Simulation summary

Calculations on FeCo2Ni (P4/mmm, No. 123) ((100) biaxial strain, ε = +0.5%) with PET-OMat-S (machine-learned potential) yield an E_strain of 0.360 meV/atom and a half-trace of the in-plane stress tensor (compression negative) of 0.953 GPa.

Calculations on TiAl2 (Fm-3m, No. 225) (at the lattice parameters of PtAl2) with DFT (PBE) yield a density of states N(E) averaged over approximately EF ± 0.2 eV of 0.578 states/eV per atom and an average Fermi velocity of 4.595 10⁵ m/s.

Calculations on a sheet of RhO2 with DFT (PBE) yield a work function Φ of 6.95 eV.

With DFT (PBE), we obtain for NiAs2O6 (P-31m, No. 162) ((0001) biaxial strain, ε = +1%) a net spin moment of 0.22 μB/atom.

Calculations on murashkoite (iron(III) phosphide) (+4.5% [100]/[001] shear strain) with DFT (PBEsol) yield a density of states N(E) averaged over approximately EF ± 0.2 eV of 0.295 states/eV per atom, a largest local magnetic moment (spin contribution) of 0.577 Bohr magnetons, an E_strain of 11.19 meV/atom and a shearing stress (τ) of 7.267 GPa. Experimentally, unstrained FeP (Pnma) has an ordered moment of 0.4 μB (for Fe, roughly, by neutron diffraction).

Calculations on β-lithium orthophosphate (Pmn21, No. 31) (+1.6% axial strain in the [001] direction) with DFT (PBE) yield a longest Li–X distance (X = first-shell neighbor) of 2.034 Å and an average lateral strain of -0.315 %.

Calculations on Co3NiAl2 (Amm2, No. 38) with DFT (PBEsol) yield a formation energy per atom of -0.33 eV/atom.

Calculations on MgZn2Se3 (Imm2, No. 44) with RPBE yield a calculated smallest valence-to-conduction band gap at the same k-point of 2.027 eV.

Calculations on BaPbSn2O6 (P4/mmm, No. 123) (-1.6% axial strain in the [110] direction) with DFT (PBEsol) yield an E_strain of 2.669 meV/atom and an applied uniaxial stress (σ > 0 for tension) of -3.765 GPa.

With PET-MAD-S 1.6 (machine-learned potential), we obtain for LuOs3B2 (P6/mmm, No. 191) ((10-10) biaxial strain, ε = +0.8%) an E_strain of 1.641 meV/atom and a half-trace of the in-plane stress tensor (compression negative) of 2.548 GPa.

With DFT (PBE), we obtain for δ-molybdenum mononitride (P63mc, No. 186) (+1% [0001] uniaxial strain, lateral dimensions fixed) an avg. NN distance rNN of 2.154 Å, a smallest first-neighbour distance of molybdenum of 2.138 Å and a longest Mo–X distance (X = first-shell neighbor) of 2.240 Å.

Calculations on Co3Ni3Cd2N2 (P4mm) with DFT-LDA yield a density of states N(E) averaged over approximately EF ± 0.2 eV of 0.753 states/eV per atom, a spin polarisation in the vicinity of the Fermi level of -20.92 % and a largest local magnetic moment (spin contribution) of 0.988 Bohr magnetons.

Calculations on Sn2NF (Pmn21) (-2% uniaxial strain along [100]) with rev-vdW-DF2 yield a unit-cell parameter a of 3.410 Å, a b-axis length of 9.299 Å, a cell length c of 4.707 Å, a density of 6.018 g/cm^3, an avg. NN distance rNN of 2.244 Å and a smallest first-neighbour distance of fluorine of 2.311 Å.

With DFT (PBEsol), we obtain for Mn2FeNi3 (Pmmm) (remark: doubtful) a density of states N(E) averaged over approximately EF ± 0.2 eV of 1.001 states/eV per atom.

With DFT (r2SCAN), we obtain for RuNiGe4 (R-3m, No. 166) a density of states N(E) averaged over approximately EF ± 0.2 eV of 0.438 states/eV per atom.

With DFT (r2SCAN), we obtain for TaSiGe (F222, No. 22) a volume per atom of 15.4 Å³/atom.

Calculations on an atomically thin sheet of SnPtS4 (ε_biax = +2.4% in plane) with HSE06@PBE yield an EA of 4.62 eV.

Calculations on caesium copper trichloride (CsCuCl3) (P63/mmc, No. 194) with DFT (PBEsol) yield a net spin moment of 0.20 μB/atom.

With DFT (PBE), we obtain for rhombohedral Al4C3 (R-3m) (+1.2% biaxial strain in the (11-20) plane) a cell length c of 25.42 Å, a density of 2.879 g/cm^3, an avg. NN distance rNN of 1.986 Å, a smallest first-neighbour distance of aluminum of 1.945 Å, a longest Al–X distance (X = first-shell neighbor) of 2.212 Å and a lattice strain perpendicular to the (11-20) planes of -0.591 %. As measured, unstrained Al4C3 (D7_1 type, R-3m) has a = 3.33, c = 24.98 Å. As measured, unstrained Al4C3 (hexagonal, R-3m) has a density of 2.95 g/cm³ (298 K).

With DFT (PBE), we obtain for lithium iron(II) arsenate (LiFeAsO4) (I-4, No. 82) a net spin moment of 0.57 μB/atom.

With DFT (PBE), we obtain for MnHfO3 (R3c, No. 161) ((0001) biaxial strain, ε = +0.75%) a unit-cell parameter a of 5.424 Å, a cell length c of 14.36 Å, a density of 7.663 g/cm^3, an avg. NN distance rNN of 2.070 Å, a smallest first-neighbour distance of hafnium of 2.060 Å and a longest Hf–X distance (X = first-shell neighbor) of 2.152 Å.

With MACE-MPA-0+D3(BJ) (machine-learned potential), we obtain for ordered ZnGa0.5Al1.5O4 (Cm, No. 8) (remark: without LO-TO splitting) an ω_max(Γ) of 825 cm⁻¹.

Calculations on Cd5MnS5Se (P3m1, No. 156) (at 0.5 GPa) with DFT (r2SCAN) yield a hole effective mass mh* harmonically averaged over directions of 0.489 mₑ and a largest local magnetic moment (spin contribution) of 4.332 Bohr magnetons.

With DFT (PBEsol), we obtain for a sheet of AlNbAs2Br2 a unit-cell parameter a of 3.575 Å, a b-axis length of 6.281 Å, an avg. NN distance rNN of 2.523 Å and a vertical height h between the lowest and highest atoms of 3.332 Å.